RuWPtAl (F-43m) by DFT-PBEsol => ρ$_{calc}$ 14.43 g cm⁻³, avg. NN distance r$_{NN}$ 2.666 Å, cell parameter a 6.157 Å, W-site bond length averaged over the 8 nearest neighbours 2.666 Å
Ce1 In1 Pd2 (Fm-3m, #225) by DFT-PBEsol => ρ$_{calc}$ 9.862 g cm⁻³, avg. NN distance r$_{NN}$ 2.946 Å, cell parameter a 6.804 Å, Pd-site bond length averaged over the 8 nearest neighbours 2.946 Å
Co-Al-Ni compound Co$_{4}$Al$_{3}$Ni (Immm, No. 71) by DFT-r2SCAN => ρ$_{calc}$ 6.743 g cm⁻³, avg. NN distance r$_{NN}$ 2.447 Å, cell parameter a 2.880 Å, lattice parameter b 3.984 Å, unit cell dimension c 16.11 Å, Al-site bond length averaged over the 12 nearest neighbours 2.591 Å
Hf$_{2}$VS$_{4}$Se$_{2}$ (P3m1, No. 156) by rev-vdW-DF2 => ρ$_{calc}$ 5.842 g cm⁻³, avg. NN distance r$_{NN}$ 2.542 Å, cell parameter a 3.459 Å, unit cell dimension c 19.05 Å, Hf-site bond length averaged over the 6 nearest neighbours 2.547 Å
lead zinc tin sulfide Pb$_{2}$ZnSnS$_{4}$ (R$\bar{3}$m, No. 166) by DFT-HSE06 => ρ$_{calc}$ 6.476 g cm⁻³, avg. NN distance r$_{NN}$ 2.814 Å, cell parameter a 4.021 Å, unit cell dimension c 39.93 Å, Zn-site bond length averaged over the 6 nearest neighbours 2.662 Å
A15 Nb$_{3}$Sn (Pm$\bar{3}$n, No. 223), uniaxial strain ε = +1.6% along [001] by DFT-r2SCAN => ρ$_{calc}$ 8.821 g cm⁻³, avg. NN distance r$_{NN}$ 2.692 Å, shortest Sn nearest-neighbour distance 2.959 Å, maximum first-shell Sn–neighbour separation r$_{max}$ 2.983 Å, average strain perpendicular to the loading direction -0.654 %; vs experiment: unstrained Nb3Sn (Cr3Si type, Pm-3n): density = 8.95 g/cm³
nickel platinum selenide NiPtSe$_{2}$ (Pnnm, No. 58) by DFT-PBEsol => ρ$_{calc}$ 10.22 g cm⁻³, avg. NN distance r$_{NN}$ 2.493 Å, cell parameter a 5.281 Å, lattice parameter b 6.920 Å, unit cell dimension c 3.663 Å, Pt-site bond length averaged over the 8 nearest neighbours 2.611 Å
ruthenium gallium carbide RuGaC (P2$_{1}$/m, No. 11) by DFT-r2SCAN => ρ$_{calc}$ 8.071 g cm⁻³, avg. NN distance r$_{NN}$ 1.949 Å, cell parameter a 4.713 Å, lattice parameter b 4.676 Å, unit cell dimension c 6.911 Å, conventional unit cell angle β 98.94 deg
calcium hafnium nitride CaHfN$_{2}$ (Pmmn, No. 59) by DFT-r2SCAN => ρ$_{calc}$ 6.535 g cm⁻³, avg. NN distance r$_{NN}$ 2.112 Å, cell parameter a 3.923 Å, lattice parameter b 3.924 Å, unit cell dimension c 8.140 Å, Hf-site bond length averaged over the 5 nearest neighbours 2.097 Å
Hf$_{2}$N$_{2}$O (I4/mmm, No. 139) by DFT-PBEsol => ρ$_{calc}$ 7.829 g cm⁻³, avg. NN distance r$_{NN}$ 2.012 Å, cell parameter a 3.966 Å, unit cell dimension c 10.81 Å, Hf-site bond length averaged over the 4 nearest neighbours 2.079 Å
yttrium ruthenium aluminum arsenide YRu$_{3}$AlAs (P$\bar{6}$m2, No. 187) by DFT-PBEsol => ρ$_{calc}$ 8.286 g cm⁻³, avg. NN distance r$_{NN}$ 2.588 Å, cell parameter a 5.485 Å, unit cell dimension c 3.800 Å, As-site bond length averaged over the 6 nearest neighbours 2.472 Å
barium platinum germanide BaPtGe (P2$_{1}$3, No. 198), under biaxial strain of -1% in the (001) plane by DFT-r2SCAN => ρ$_{calc}$ 8.661 g cm⁻³, avg. NN distance r$_{NN}$ 2.688 Å, shortest Ge nearest-neighbour distance 2.436 Å, maximum first-shell Ge–neighbour separation r$_{max}$ 2.438 Å, out-of-plane strain ε$_{⊥}$ for the (001) orientation 1.232 %
wurtzite InSb (P63mc) by DFT-r2SCAN => ρ$_{calc}$ 5.574 g cm⁻³, avg. NN distance r$_{NN}$ 2.837 Å, cell parameter a 4.624 Å, unit cell dimension c 7.612 Å, In-site bond length averaged over the 4 nearest neighbours 2.839 Å; vs experiment: InSb (P63mc): a = 4.571, c = 7.522 Å (nanostructure, X-ray diffraction); InSb (cubic, F-43m): density = 5.78 g/cm³
rhodium germanide RhGe (F$\bar{4}$3m, No. 216) by DFT-r2SCAN => ρ$_{calc}$ 7.180 g cm⁻³, avg. NN distance r$_{NN}$ 2.362 Å, cell parameter a 5.456 Å, minimum nearest-neighbour distance for Rh 2.362 Å; vs experiment: RhGe (Pnma): density = 9.7 g/cm³ (experimental, not X-ray)
platinum iron silicide Pt$_{2}$FeSi (Fmmm, No. 69) by DFT-r2SCAN => ρ$_{calc}$ 14.21 g cm⁻³, avg. NN distance r$_{NN}$ 2.464 Å, cell parameter a 7.221 Å, lattice parameter b 7.508 Å, unit cell dimension c 8.176 Å, Fe-site bond length averaged over the 2 nearest neighbours 2.413 Å
Zr-Ti-Co compound ZrTiCo$_{2}$ (P4/mmm, No. 123), 33% unlike-species pairs, P4/mmm ordering by DFT-r2SCAN (remark: doubtful: the cells may be in different spin or electronic states, so their differences needn't come from the stated change) => ρ$_{calc}$ 7.518 g cm⁻³, avg. NN distance r$_{NN}$ 2.581 Å
B2 AgSc, under biaxial strain of -0.5% in the (001) plane by DFT-PBEsol => ρ$_{calc}$ 6.568 g cm⁻³, avg. NN distance r$_{NN}$ 2.928 Å, shortest Ag nearest-neighbour distance 2.928 Å, maximum first-shell Ag–neighbour separation r$_{max}$ 2.928 Å, out-of-plane strain ε$_{⊥}$ for the (001) orientation 0.820 %
BaHTeI (P6$_{3}$mc, No. 186) by DFT-r2SCAN => ρ$_{calc}$ 4.241 g cm⁻³, avg. NN distance r$_{NN}$ 2.572 Å, cell parameter a 5.809 Å, unit cell dimension c 10.53 Å, mean radius of the first coordination shell around the tellurium site 1.654 Å
Co-Pt-Pd compound CoPt$_{6}$Pd$_{5}$ (Cmmm, No. 65) by DFT-PBEsol => ρ$_{calc}$ 16.84 g cm⁻³, avg. NN distance r$_{NN}$ 2.697 Å, cell parameter a 3.850 Å, lattice parameter b 11.61 Å, unit cell dimension c 7.774 Å, Pd-site bond length averaged over the 12 nearest neighbours 2.743 Å
Sn$_{5}$C$_{4}$O (Immm, No. 71) by DFT-r2SCAN => ρ$_{calc}$ 7.877 g cm⁻³, avg. NN distance r$_{NN}$ 2.340 Å, cell parameter a 3.423 Å, lattice parameter b 4.710 Å, unit cell dimension c 17.20 Å, Sn-site bond length averaged over the 6 nearest neighbours 2.405 Å
Cd$_{2}$SeO (P$\bar{4}$m2, No. 115) by DFT-HSE06 => ρ$_{calc}$ 6.193 g cm⁻³, avg. NN distance r$_{NN}$ 2.384 Å, cell parameter a 4.110 Å, unit cell dimension c 10.15 Å, mean radius of the first coordination shell around the cadmium site 2.372 Å
SrGeH$_{6}$ (R$\bar{3}$m, No. 166) by DFT-r2SCAN => ρ$_{calc}$ 3.353 g cm⁻³, avg. NN distance r$_{NN}$ 1.779 Å, cell parameter a 6.719 Å, unit cell dimension c 6.319 Å, mean radius of the first coordination shell around the hydrogen site 1.671 Å
Zr3Co2NiSi3 (P3m1) by DFT-r2SCAN => ρ$_{calc}$ 5.986 g cm⁻³, avg. NN distance r$_{NN}$ 2.433 Å, cell parameter a 3.931 Å, unit cell dimension c 11.08 Å, mean radius of the first coordination shell around the zirconium site 2.777 Å
VHf$_{3}$S$_{7}$Se (P3m1, No. 156) by rVV10 => ρ$_{calc}$ 5.609 g cm⁻³, avg. NN distance r$_{NN}$ 2.540 Å, cell parameter a 3.612 Å, unit cell dimension c 23.31 Å, Hf-site bond length averaged over the 6 nearest neighbours 2.576 Å
VBSe (R-3m) by r2SCAN+rVV10 => ρ$_{calc}$ 5.868 g cm⁻³, avg. NN distance r$_{NN}$ 2.174 Å, cell parameter a 3.094 Å, unit cell dimension c 28.82 Å, V-site bond length averaged over the 9 nearest neighbours 2.348 Å
Ta-Pt compound Ta$_{2}$Pt$_{3}$ (Immm, No. 71) by DFT-r2SCAN => ρ$_{calc}$ 19.58 g cm⁻³, avg. NN distance r$_{NN}$ 2.774 Å, cell parameter a 2.808 Å, lattice parameter b 4.000 Å, unit cell dimension c 14.30 Å, Ta-site bond length averaged over the 12 nearest neighbours 2.839 Å
tin vanadium molybdenum telluride Sn$_{2}$VMo$_{2}$Te$_{10}$ (P$\bar{3}$m1, No. 164) by rVV10 => ρ$_{calc}$ 6.717 g cm⁻³, avg. NN distance r$_{NN}$ 2.877 Å, cell parameter a 3.888 Å, unit cell dimension c 33.17 Å, Te-site bond length averaged over the 3 nearest neighbours 2.878 Å
NbO (I-4m2) by DFT-r2SCAN => ρ$_{calc}$ 7.175 g cm⁻³, avg. NN distance r$_{NN}$ 2.132 Å, Nb-site bond length averaged over the 4 nearest neighbours 2.132 Å; vs experiment: NbO (Pm-3m): density = 7.3 g/cm³ (X-ray)
Ga$_{6}$As$_{5}$Sb (P3m1, No. 156) by DFT-r2SCAN => ρ$_{calc}$ 5.335 g cm⁻³, avg. NN distance r$_{NN}$ 2.464 Å, cell parameter a 4.064 Å, unit cell dimension c 19.90 Å, Ga-site bond length averaged over the 4 nearest neighbours 2.489 Å
Cs2CuTlF6 (Fm-3m) by DFT-r2SCAN => ρ$_{calc}$ 5.816 g cm⁻³, avg. NN distance r$_{NN}$ 2.249 Å, cell parameter a 9.044 Å, Cs-site bond length averaged over the 12 nearest neighbours 3.215 Å
In$_{2}$AlPAs$_{2}$ (Pm, No. 6) by DFT-r2SCAN => ρ$_{calc}$ 4.730 g cm⁻³, avg. NN distance r$_{NN}$ 2.502 Å, cell parameter a 7.212 Å, lattice parameter b 4.164 Å, unit cell dimension c 10.23 Å, conventional unit cell angle β 90.02 deg
EuSe2 (I4/mmm) by DFT-PBEsol => ρ$_{calc}$ 7.344 g cm⁻³, avg. NN distance r$_{NN}$ 2.895 Å, cell parameter a 4.020 Å, unit cell dimension c 17.35 Å, minimum nearest-neighbour distance for Eu 2.922 Å